* zinc-blende InP in F-43m, ε_biax = +1% in the (001) plane: Vashishta (force field) (remark: without LO-TO splitting) highest-frequency Γ mode without LO–TO splitting 314 cm⁻¹; vs lab value: unstrained InP (zinc blende (B3), F-43m): highest zone-centre phonon 306.9 cm⁻¹ (confocal micro-Raman)
* CaPb₃I₈, two-dimensional (2D) nanosheet, isotropic in-plane strain of +0.75%: PBE (remark: without LO-TO splitting) highest-frequency Γ mode without LO–TO splitting 161 cm⁻¹